First-principles data

HSEsol run on CaCdBr4 [C2/m, monoclinic], free-standing 2D crystal, 2-layer slab finished: calculated smallest direct gap = 4.417 eV
optB88-vdW run on W3S4Se2 [Cm, monoclinic], free-standing 2D crystal, 2-layer slab finished: calculated smallest direct gap = 1.332 eV
HSE06 hybrid DFT run on Ba3GaN3, (0001) slab, slab thickness of about 8 Å, indexed in the ordered cell, Ga atoms nearest the surface replaced with Sc finished: calculated smallest direct gap = 1.438 eV
HSE06@PBE run on α-cesium perrhenate finished: calculated smallest direct gap = 5.944 eV
HSE06@PBE run on AlBN2(11-20) [R3m, rhombohedral], film thickness 7.1 Å finished: calculated smallest direct gap = 3.550 eV
HSE06@PBE run on stishovite (SiO2) [P42/mnm], (100) surface, 12.6 Å film finished: calculated smallest direct gap = 6.679 eV [expt.: bulk SiO2 (P42/mnm): optical gap 8.75 eV (single crystal, 290 K, optical absorption threshold)]
HSE03 run on cesium iodide, (001) slab, ~8 Å thick, outermost Cs replaced by K finished: calculated smallest direct gap = 4.495 eV
DFT (PBE) run on alpha-CdSO4 [Pmn21] finished: calculated smallest direct gap = 3.639 eV
PBEsol+SOC run on ordered Sn0.5Ge0.5SSe [P2/m, monoclinic] (remark: doubtful: the gap is so narrow that the bands may be crossed or inverted) finished: calculated smallest direct gap = 0.282 eV
GLLB-SC run on ferroelectric orthorhombic hafnium oxide(010), film thickness 5.0 Å finished: calculated smallest direct gap = 6.603 eV [expt.: bulk HfO2 (monoclinic, P21/c): smallest direct gap 5.61 eV (powder, 300 K, diffuse reflectance)]
DFT (PBE) run on wurtzite CdTe [P63mc], (10-10) surface, 11.8 Å film finished: calculated smallest direct gap = 1.337 eV [expt.: CdTe (P63mc): band gap 1.47 eV (film, UV-Vis absorption)]
PBEsol+D3(BJ) run on Cd3SSeTe [Imm2], (100) surface, 4.4 Å film finished: calculated smallest direct gap = 1.775 eV
HSE06@PBE run on Al6SbAs5(10-10) [P31m, trigonal], film thickness 12.2 Å finished: calculated smallest direct gap = 2.086 eV
HSE06@PBE run on ordered In0.5Ga0.5P(100) [Pmn21, orthorhombic], film thickness 8.0 Å finished: calculated smallest direct gap = 2.039 eV [expt.: bulk In0.5Ga0.5P (alloy, F-43m): band gap 1.85 eV (direct)]
r2SCAN meta-GGA run on boron arsenide [P63/mmc, hexagonal], free-standing 2D crystal, 4-layer slab finished: calculated smallest direct gap = 0.199 eV [expt.: bulk BAs (F-43m): smallest direct gap 4.12 eV (298 K, ellipsometry)]
PBE+D3 run on Bi3SbSeTe5 [Cm] finished: calculated smallest direct gap = 0.512 eV
HSE06@PBE run on wurtzite BeO [P63mc], (10-10) surface, 9.3 Å film finished: calculated smallest direct gap = 7.367 eV [expt.: bulk BeO (P63mc): band gap 10.6 eV]
PW91 run on Li3Al2GaO6 [P31m, trigonal] finished: calculated smallest direct gap = 1.274 eV
DFT (PBEsol) run on AgTlTe(010) [Pnma, orthorhombic], film thickness 9.7 Å finished: calculated smallest direct gap = 0.854 eV
PBEsol+D3(BJ) run on sodium nitrite [Imm2, orthorhombic] finished: calculated smallest direct gap = 2.546 eV [expt.: optical gap 3.14 eV (293 K)]
HSE06@PBE run on HfSnO4(010) [Cmmm, orthorhombic], film thickness 13.6 Å finished: calculated smallest direct gap = 3.713 eV
DFT (PBEsol) run on alpha-gallium oxide(0001) [R-3c, rhombohedral], film thickness 6.7 Å finished: calculated smallest direct gap = 3.173 eV [expt.: bulk Ga2O3 (α (corundum), R-3c): smallest direct gap 5.3 eV]
HSE06@PBE run on TeSe [C2, monoclinic] finished: calculated smallest direct gap = 0.515 eV [expt.: Se0.5Te0.5 (alloy, P3121): optical gap 0.75 eV (approximate, nominal composition, optical absorption)]
HSE06 hybrid DFT run on cesium triiodide(001) [Pnma, orthorhombic], film thickness 5.2 Å finished: calculated smallest direct gap = 3.069 eV [expt.: bulk CsI3 (Pnma): band gap 1.79 eV (single crystal)]